With GFN1-xTB (tight binding), we obtain for Co3GeSi4 in R3 a K$_0$ of 143 GPa. With MACE-MPA-0 (machine-learned potential), we obtain for BaAl$_2$HfO$_6$ (barium aluminum hafnium oxide) in P4/mmm a K$_0$ of 180 GPa. Experiment gives Bi (R-3m) a bulk modulus of 32 GPa (298 K). Calculations on simple cubic elemental bismuth with r2SCAN+D4 yield a K$_0$ of 53 GPa. As measured, HgTe (F-43m) has a bulk modulus of 43 GPa (zincblende). With SevenNet-0+D3(BJ) (machine-learned potential), we obtain for mercury(II) telluride in F$\bar{4}$3m a K$_0$ of 39 GPa. With PET-OMAD-S (machine-learned potential), we obtain for Hf$_3$Zr$_2$C$_2$N$_3$ in Cm a K$_0$ of 237 GPa. With PET-OMat-S (machine-learned potential), we obtain for TiWRuNi in P4mm a K$_0$ of 207 GPa. Calculations on FePtPd$_6$ intermetallic in P4/mmm with EAM (force field) yield a K$_0$ of 201 GPa. Experiment gives unstrained LaB6 (Pm-3m) a bulk modulus of 163.2 GPa (single crystal, 300 K, from measured elastic constants, sound velocity). With BLYP, we obtain for lanthanum hexaboride in Pm$\bar{3}$m (at the lattice parameters of YB$_6$) a K$_0$ of 196 GPa. Calculations on Mo$_3$CrN$_4$ (molybdenum chromium nitride) in P2/m with PET-OMat-S (machine-learned potential) yield a K$_0$ of 326 GPa. With GGA-PBEsol, we obtain for TiMoN$_2$ (titanium molybdenum nitride) in P4/mmm a K$_0$ of 332 GPa. With MACE-MPA-0 (machine-learned potential), we obtain for Al$_8$P$_3$NAs$_4$ in R3m a K$_0$ of 87 GPa. With MACE-MPA-0 (machine-learned potential), we obtain for ordered Sc$_{0.5}$In$_{0.5}$N in R$\bar{3}$m a K$_0$ of 169 GPa. With SevenNet-0 (machine-learned potential), we obtain for GaBP$_2$ in P3m1 a K$_0$ of 105 GPa. As measured, unstrained Mg2Ge (Fm-3m) has a bulk modulus of 54.6 GPa (single crystal, from measured single-crystal elastic constants). With PET-OMAD-S (machine-learned potential), we obtain for cubic dimagnesium germanide (at the lattice parameters of Mg$_2$Si) a K$_0$ of 53 GPa. With GGA-PBEsol, we obtain for SrMgS$_2$ (strontium magnesium sulfide) in P4/mmm a K$_0$ of 61 GPa. With MACE-MPA-0 (machine-learned potential), we obtain for TiSiC$_2$ in P$\bar{4}$m2 a K$_0$ of 159 GPa. With PET-OMat-S (machine-learned potential), we obtain for Fe$_3$AlO$_6$ (iron aluminum oxide) in R3 a K$_0$ of 197 GPa. Calculations on ordered Sc$_{0.8}$Al$_{0.2}$N in R$\bar{3}$m with PET-MAD-S 1.6 (machine-learned potential) yield a K$_0$ of 210 GPa. Calculations on isoferroplatinum (FePt$_3$) with GGA-PBE (remark: not the ground state) yield a K$_0$ of 228 GPa. With GGA-PBEsol, we obtain for PdNiGeSi in P4mm a K$_0$ of 162 GPa. When TlCl (cubic, Pm-3m) is measured, the bulk modulus is 23.6 GPa (single crystal, 293 K, from single-crystal elastic constants). With PET-OMAD-S (machine-learned potential), we obtain for thallous chloride in Fm$\bar{3}$m a K$_0$ of 23 GPa. Calculations on CdAlGaTe$_4$ (cadmium aluminum gallium telluride) in I$\bar{4}$ with SevenNet-l3i5 (machine-learned potential) yield a K$_0$ of 24 GPa. Calculations on La3InO in Pm-3m (on the lattice of Pr3InO) with r2SCAN+rVV10 yield a K$_0$ of 85 GPa. Calculations on Co$_2$RhPt intermetallic in P3m1 with MACE-MPA-0 (machine-learned potential) yield a K$_0$ of 223 GPa.